compound; space group; system; observed; theory; remark; volume [Å³/atom]
KTiHf2O6; Amm2, #38; -; -; MACE-MPA-0+D3(BJ) (machine-learned potential); -; 13.9
cubic PbZrO3; Pm-3m; at 4 GPa; PbZrO3 (Pbam) at ambient pressure: volume 14.27 Å³/atom (100 K, diffraction); CHGNet 0.3.0 (machine-learned potential); -; 14.6
In4AlAs5; R3m; -; -; LAK; -; 28.6
HfSi2O6; C222, #21; -; -; PBE; doubtful; 17.5
WVO4; Cmmm, #65; -; -; PBE; -; 10.6
GeSi2N4; P2_1/m, #11; -1.2% (001) biaxial strain; -; PBEsol; -; 11.0
Cd4SSeTe2; Pm; -; -; rev-vdW-DF2; -; 25.5
Mg2HfGeO6; R3; -; -; MACE-MPA-0 (machine-learned potential); -; 10.8
Cs2AuInCl6; Pmn21; -; -; PET-OMat-S (machine-learned potential); -; 33.6
ScHf2Nb; Pmm2, #25; +1.5% (001) biaxial strain; -; MACE-MPA-0 (machine-learned potential); -; 21.7
gallium arsenide; R-3m, #166; -; GaAs (F-43m): volume 22.59 Å³/atom (diffraction); PBEsol; -; 23.0
Zn6S3SeTe2; Pmm2; -; -; PBEsol; -; 22.5
AsCl3; R-3; at 1 GPa; -; r²SCAN+D3(BJ); -; 26.7
B2 TiRu; Pm-3m; -; volume 14.42 Å³/atom (diffraction); PBE; -; 14.6
CrNbS4; P-6m2, #187; +1.2% (0001) biaxial strain; -; r²SCAN+rVV10; doubtful; 18.3
KLaZrNbO6; F-43m, #216; external pressure of 2.5 GPa; -; MACE-MPA-0 (machine-learned potential); -; 13.7
C14 NbMn2; -; -; -; PBEsol; -; 12.7
WMoCuAl5; P4/mmm, #123; +3% (110) biaxial strain; -; SevenNet-l3i5 (machine-learned potential); -; 15.4
ordered Ga0.5Al0.5As0.5Sb0.5; R3m, #160; -; -; PBEsol; -; 26.2
cubic Ag2O; Pn-3m; -; volume 17.50 Å³/atom (diffraction); PBE; -; 18.7
Cs2TiPCl; P-6m2; -; -; r2SCAN; -; 37.3
cubic rubidium hexaiodotellurate; -; -; -; SevenNet-l3i5 (machine-learned potential); -; 47.1
CuGaSeTe; P4/mmm; -; -; MACE-MPA-0 (machine-learned potential); -; 21.1
TiCu; P4/nmm, #129; -; volume 14.22 Å³/atom (diffraction); PBE; -; 14.5